CrTiN2 in P4/mmm, neutral N self-interstitial, 32 atoms/cell by rSCAN → density of electronic states g(E) within roughly 0.4 eV on either side of the Fermi level 0.377 states/eV per atom, spin polarization around the Fermi energy 0.64 %, total magnetic moment per cell 16.24 μB, maximum site-projected spin moment 2.624 μB
epsilon-InAu3, (100) slab, 9.4 Å thin film by DFT (PBE) → work function Φ 4.80 eV
NiAs-type PtSb in P63/mmc by DFT (PBE) → cell parameter a 4.221 Å, c 5.548 Å; vs experimental value: a = 4.13, c = 5.47 Å (NiAs type, composition may deviate from nominal)
rhombohedral antimony telluride in R-3m, Bi substitutional on Te (3-fold site), on 1 of 21 sublattice sites by PET-OMAD-S (machine-learned potential) (remark: doubtful: it includes the strain energy of another functional's geometry) → energy of substitution 0.27 eV
AlGaPSb in P3m1, (11-20) slab, 6.2 Å thin film by HSE06 hybrid DFT → calculated smallest direct gap 1.490 eV
Sn2GeSiO8 in C2 by MACE-MPA-0 (machine-learned potential) → V/N 18.2 A^3/atom
HfGe2SiO8 in Pm by DFT (PBE) → reciprocal of the direction-averaged inverse hole effective mass 1.585 mₑ
antifluorite sodium selenide, (110) slab, 9.7 Å thin film by r2SCAN meta-GGA → ⟨d_NN⟩ 2.868 Å, separation of the film's two opposite outermost atomic planes 7.037 Å, separation of the closest pair of atoms 2.849 Å
CuAl in R-3m, neutral Cu antisite on the Al site, 32 atoms/cell by PBE+D3(BJ) → density of electronic states g(E) within roughly 0.4 eV on either side of the Fermi level 0.328 states/eV per atom
W3NbS8 in Cm, nanosheet, 1L by rev-vdW-DF2 → formation enthalpy -0.95 eV per atom
TiTaS2Te2 in C2/m, sheet, 2 layers by PBE+D3(BJ) → cleavage energy 0.56 J m⁻²
HgCd2Te3 in I-4m2, neutral Te vacancy (next to 2 Cd and 2 Hg), 30 atoms/cell by DFT (PBEsol) → avg. 1NN radial relaxation around the defect (+ outward, − inward) -0.133 Å, max. displacement of host atoms 0.953 Å
ordered In0.5Ga0.5Sb in P3m1, (11-20) slab, 4.5 Å thin film by DFT (PBEsol) → valence band maximum below the vacuum level 5.12 eV
rock-salt YBi in Fm-3m, (001) surface, 12.5 Å film by DFT (PBEsol) → surface energy σ 0.57 J m⁻²
scandium(III) telluride in R-3m by r2SCAN+rVV10 → calculated energy gap 0.46 eV
YInSc2Al2N6 in C2 by r2SCAN meta-GGA (remark: doubtful) → electron effective mass m* 0.52 mₑ
HfSTe in P3m1, nanosheet, 5-layer slab by PBE+D3(BJ) → ⟨d_NN⟩ 2.651 Å, thickness t measured between outermost atomic centres 28.21 Å, mean interlayer d-spacing 6.245 Å
ZnGeN2 in R-3m by HSE06+D3(BJ) → calculated smallest direct gap 2.358 eV; vs experimental value: ZnGeN2 (Pna21): band gap 3.2 eV (powder, diffuse reflectance at room temperature)
In3NAsSb in P3m1, neutral N vacancy, relative to the pure elements, supercell of 24 atoms by r2SCAN meta-GGA (remark: doubtful: it includes the strain energy of another functional's geometry) → defect formation energy -0.60 eV
tantalum pentoxide in Pmmn, Mo substitutional on Ta, Mo doping level: 12.5% by DFT (PBEsol) → calculated HOMO-LUMO gap 0.000 eV
ordered Ga0.5Al0.5N, (11-20)-cut slab, with a thickness of about 8 Å by r2SCAN+rVV10 → electron affinity χ 3.52 eV
MgCdTe2 in R3m, (11-20) surface, 6.9 Å film by PBE+D4 → calculated smallest direct gap 1.941 eV
MgZnO2, (010) film, about 11 Å thick ({10-10} on the underlying hexagonal axes), with Cu for the outermost Mg by PW91 → work function Φ 6.10 eV
ilmenite-type nickel titanate, neutral O vacancy, 40 atoms/cell by DFT (PBEsol) (remark: not the ground state) → total magnetic moment per cell 14 μB, maximum site-projected spin moment 1.446 μB